Simulation summary

Crystal  Space group  Method  Result  experiment
Mg6Cu16Si7  Fm-3m  DFT-r2SCAN  plasma energy 4.5 eV; root mean square Fermi speed 0.75 ×10⁶ m/s; coupling weighted logarithmic mean phonon energy 21 meV; coupling weighted root mean square phonon energy 26 meV; lambda times mean square phonon energy 140 meV²; phonon energy below which half of lambda lies 21 meV  -
CaIrSi3  I4mm  DFT-r2SCAN  plasma energy (a) 4.2 eV; plasma energy (c) 4.9 eV  -
WNiP  P-62m  PBEsol+SOC  plasma energy 2.6 eV; root mean square Fermi speed 0.18 ×10⁶ m/s; coupling weighted logarithmic mean phonon energy 20 meV; coupling weighted root mean square phonon energy 26 meV; lambda times mean square phonon energy 540 meV²; phonon energy below which half of lambda lies 18 meV  -
YPd2Sn  Fm-3m  DFT-r2SCAN  plasma energy 4.6 eV; root mean square Fermi speed 0.58 ×10⁶ m/s; states of both spins at Fermi level 0.45 per eV per atom; electron phonon coupling lambda 1.91; transport electron phonon coupling 2.13; phonon energy below which half of the transport coupling lies 3.2 meV  electron–phonon coupling constant 0.7 (polycrystal, by McMillan's formula, inverted McMillan formula from Tc and the Debye temperature)